DFT results

1. LuIr2 in Fd-3m: DFT (r2SCAN) cell volume per atom 17.3 Å3/atom [experimental value: volume 17.25 Å³/atom (diffraction)]
2. RhCoTiGe in F$\bar{4}$3m, No. 216: DFT (r2SCAN) calculated bandgap 0.00 eV
3. Al$_{2}$Fe$_{3}$CoO$_{8}$ in C222$_{1}$, No. 20: r²SCAN+U ΔH$_{f}$ -2.23 eV atom⁻¹
4. Mn$_{2}$ZnRb$_{2}$S$_{4}$ in P4$_{2}$/nnm, No. 134: DFT (r2SCAN) largest altermagnetic splitting between spin-up and spin-down bands 0.38 eV, average AM spin splitting 0.072 eV, energy by which the lowest altermagnetic ordering is favored over its best non-AM competitor 0.4 meV per magnetic atom
5. Th2BiTe in Fm-3m: DFT (r2SCAN) cell volume per atom 29.6 Å3/atom
6. Heusler Ga$_{2}$RhLi: DFT-PBE total magnetic moment per atom 0.00 μB/atom
7. InAu in P6$_{3}$/mmc, No. 194: DFT (r2SCAN) total magnetic moment per atom 0.00 μB/atom
8. Fe$_{2}$BaKO$_{6}$ in P4/mmm, No. 123: DFT (r2SCAN) largest atomic magnetic moment 2.97 μ_B, μ_0M_s 0.79 T, absolute value of the spin polarization at E$_{F}$ 44 %, E(lowest non-FM order) − E(FM) 66.9 meV per magnetic atom
9. perovskite MgKF$_{3}$ in Pm$\bar{3}$m, No. 221: DFT (r2SCAN) calculated smallest valence-to-conduction band separation at the same k-point 8.61 eV
10. VW3 in Fm-3m, (331) surface: DFT (r2SCAN) E$_{surf}$ 3.69 J m-2
11. In$_{2}$Y in P6$_{3}$/mmc, No. 194: DFT (r2SCAN) bulk elastic modulus 62 GPa
12. Li$_{3}$K$_{4}$As$_{7}$Te$_{7}$O$_{42}$ in P3, No. 143: r²SCAN+rVV10 ΔH$_{f}$ -1.42 eV atom⁻¹